Computed values

According to r2SCAN, a (0001) slab of trigonal tellurium (P3121, no. 152) (6.0 Å film) has a calculated band gap of 0.49 eV. Experimentally, bulk Te (P3221) has a band gap of 0.33 eV.